crystal, space group, system, method, remark, result, lab value
R8 germanium, R3̄, "(112̄0)-oriented surface, H-capped slab of thickness 12.3 Å", PET-OMat-S (machine-learned potential), -, surface energy referenced to the bulk and molecular H₂ 0.377 J/m², -
LaIrIn5, P4/mmm, "Pt substituting for Ir, 1 in 4", PET-MAD-S 1.6 (machine-learned potential), -, energy of substitution -0.53 eV, -
wurtzite ZnS, P63mc, "(10-10) surface, 10.0 Å film", DFT (r2SCAN), -, electron affinity (EA) 3.55 eV, "ZnS (zincblende, F-43m): electron affinity 3.9 eV"
monoclinic yttrium niobate, -, "substitutional titanium impurity at the niobium site (Ti_Nb), 1 out of 4", DFT (r2SCAN), -, energy of substitution 2.04 eV, -
Ga₃AsSb₂, P3m1, "neutral antimony-on-arsenic antisite defect (Sb_As), periodic cell with 24 atoms", PW91, doubtful, electronic DOS in a window of about ±0.4 eV centered on the Fermi energy 0.050 states/eV per atom, -
SnSSe, Pmn2₁, "two-dimensional structure, thickness 1 layer", PBE+D3(BJ), -, energy of cleavage 0.33 J/m², -
WMoO₆, P4mm, "substitutional niobium impurity at the molybdenum site (Nb_Mo), 1 out of 4", DFT-PBE, -, a-axis lattice constant 5.344 Å; cell parameter along the c axis 4.102 Å; mean distance between the dopant and its 5 nearest neighbours 1.938 Å; relative change in mean atomic volume 1.029 %, -
ScYN₂, -, "(112̄0)-oriented film, approx. thickness 8 Å, Ga instead of the outermost Sc", DFT-PBEsol, -, electron affinity (EA) 2.12 eV, -
SiGeC₂, P4̄m2, -, DFT-PBE, -, calculated bandgap 1.50 eV, -
Ta₃VO₁₀, Amm2, "substitutional molybdenum impurity at the tantalum site (Mo_Ta) (site 3 of 3), 1 out of 9", DFT (r2SCAN), -, calculated largest energy gap near the Fermi level 1.949 eV; calculated E_LUMO − E_HOMO 0.720 eV, -
Na₄SnS₄ (sodium tetrathiostannate), P4̄2₁c, "(001)-oriented surface, film thickness 10.5 Å", DFT-PBE, -, avg. NN distance rNN 2.594 Å; height difference between the highest and lowest nuclei in the film 9.553 Å; min. internuclear distance 2.404 Å, -
Pb₂SnSe₃, P3̄m1, "(112̄0)-oriented surface, film thickness 6.4 Å", r²SCAN+rVV10, -, specific surface energy 0.67 J/m², -
1T-nickel ditelluride, -, "(101̄0)-oriented surface, film thickness 13.3 Å", DFT-PBEsol, -, E_vac − EF 4.75 eV, "NiTe2 (P-3m1): work function 4.5 eV (single crystal, (0001) face, 300 K, low-energy cutoff in two-photon photoemission)"
NiAgCu2, I-4m2, "(100) surface, 5.5 Å film", DFT (LDA), -, electronic DOS in a window of about ±0.2 eV centered on the Fermi energy 0.766 states/eV per atom, -
Na₂SrCdSb₂, Pmc2₁, "neutral missing antimony atom (v_Sb) (next to 2 Cd, 6 Na and 1 Sr), periodic cell with 24 atoms", DFT (r2SCAN), -, mean radial displacement of the defect's first coordination shell (positive outward) -0.013 Å; maximum change in position of a host atom 0.377 Å, -
Ge2Sb2Te5, Cm, "neutral Sb-on-Te antisite (site 2 of 5), 36-atom cell", DFT (LDA), doubtful, total spin moment per cell 0.395 μ_B; largest local magnetic moment (spin contribution) 0.094 μ_B, -